WCo (P4/mmm)
functional: GGA-PBEsol
volume: 12.7 Å³/atom

trigonal Ba2SH2 (P-3m1)
functional: GGA-PBEsol
elastic constant C13: 25.53 GPa
elastic constant C33: 62.34 GPa
elastic constant C44: 21.85 GPa
Poisson's ratio (Hill average): 0.269
longitudinal speed of sound in a polycrystal: 3.942 km/s
transverse speed of sound in a polycrystal: 2.215 km/s

orthorhombic BFCl2 (Cmcm), under 6 GPa
functional: r2SCAN+D3(BJ)
remark: without LO-TO splitting
highest zone-center phonon: 1273 cm-1

rhombohedral Rb2InSbI6 (R3), under 1 GPa
functional: GGA-PBEsol
remark: without LO-TO splitting
highest zone-center phonon: 123 cm-1

tetragonal ScInGa2N4 (I-4), fixed YInGa2N4 cell
functional: evGW0@r2SCAN
theoretical band gap: 2.61 eV

clinoenstatite-type magnesium metagermanate
functional: GW (G₀W₀@r2SCAN)
theoretical band gap: 5.49 eV
observed: MgGeO3 (Pbca): optical gap 5.68 eV (polycrystal, 295 K, diffuse reflectance)

Cu2HgSiSe4 (I-42m), -1.5% biaxial strain in the (001) plane
functional: GGA-PBEsol
remark: without LO-TO splitting
highest zone-center phonon: 407 cm-1

hexagonal LaCuSn (P63mc)
functional: r2SCAN meta-GGA
remark: doubtful: this method may have relaxed the cell to another structure than the given one
lowest optical phonon at the zone centre (negative if imaginary): 24.75 cm⁻¹

orthorhombic Cs2PbSb2 (Ibam)
functional: HSE06 hybrid DFT
lowest optical phonon at the zone centre (negative if imaginary): 28.68 cm⁻¹

ZrAuCu2 (Pmm2)
functional: r2SCAN meta-GGA
density of states within about 0.2 eV of the Fermi level: 0.494 states/eV per atom
mean Fermi velocity: 5.220 10⁵ m/s
Drude plasma energy (mean over directions): 5.176 eV
resistivity times mean free path, ρλ (mean over directions): 10.98 10⁻¹⁶ Ω m²

monoclinic CsKCdO2 (C2/m)
functional: GGA-PBEsol
remark: without LO-TO splitting
highest zone-center phonon: 498 cm-1

orthorhombic K3RbCl4F4 (Amm2)
functional: r2SCAN meta-GGA
mean distance from K to its 5 nearest neighbours: 2.693 Å

rhombohedral TaNb2Au6 (R-3m)
functional: HSE06 hybrid DFT
theoretical band gap: 0.00 eV

tetragonal LaTiPt2Ga (I-4m2)
functional: r2SCAN meta-GGA
resistivity at 300 K: 65.1 μΩ cm

orthorhombic AlBiO4 (Cmmm)
functional: r2SCAN0
theoretical band gap: 2.44 eV

WMoCrC3 (P-6)
functional: PET-OMat-S (machine-learned potential)
bulk modulus: 339 GPa

CaPdGa2Ge (I4mm)
functional: PET-OMat-S (machine-learned potential)
elastic constant C44: 29.70 GPa
Poisson's ratio (Hill average): 0.338
longitudinal speed of sound in a polycrystal: 4.148 km/s
transverse speed of sound in a polycrystal: 2.053 km/s
elastic Debye temperature: 253.4 K

trigonal SrPbTeO6 (P312), +1.5% shear deformation between [0001] and [11-20]
functional: GGA-PBEsol
static dielectric constant: 11.1

rhombohedral CdHgZn2S4 (R3m), ε_[11-20] = -3%, uniaxial
functional: r2SCAN meta-GGA
remark: without LO-TO splitting
highest zone-center phonon: 337 cm-1

beta-gallium(II) selenide (P63/mmc), biaxial ε∥ = +2%, (10-10) plane
functional: r2SCAN+D3(BJ)
lowest optical phonon at the zone centre (negative if imaginary): 13.57 cm⁻¹

In4NP2Bi (Pmm2)
functional: HSE06 hybrid DFT
theoretical band gap: 0.00 eV

orthorhombic BaGa2Te4 (Cccm)
functional: r2SCAN meta-GGA
electron effective mass: 0.27 m_e

Ta5Mo (P4/mmm)
functional: GGA-PBEsol
volume: 17.2 Å³/atom

Mg2YIr2 (I4/mmm)
functional: MS0
formation energy: -0.36 eV/atom

tetragonal In2AlN3 (I-4m2), biaxially strained by +1.5% in the (001) plane, cell otherwise fixed
functional: GW (G₀W₀@r2SCAN)
theoretical smallest direct gap: 1.282 eV

trigonal Hf2CoZnGe2 (P3m1)
functional: r2SCAN meta-GGA
theoretical band gap: 0.00 eV

Ti2S4Br3Cl (P1)
functional: DFT-LDA
volume: 21.6 Å³/atom

monoclinic Pb2Cd2SSe3 (Pm), +2.4% shear deformation between [001] and [010]
functional: DD-RSH-CAM
theoretical band gap: 0.94 eV

tetragonal Pb3ZnSe4 (P4/mmm)
functional: PET-OMat-S (machine-learned potential)
bulk modulus: 45 GPa

rhombohedral RhCu5 (R32)
functional: TM
remark: doubtful: it includes the strain energy of another functional's geometry
formation energy: 0.04 eV/atom

Li2CrOCl5 (Cm)
functional: r2SCAN meta-GGA
remark: without LO-TO splitting
highest zone-center phonon: 1079 cm-1

In3Ga2P5 (Imm2)
functional: r2SCAN meta-GGA
electron effective mass: 0.10 m_e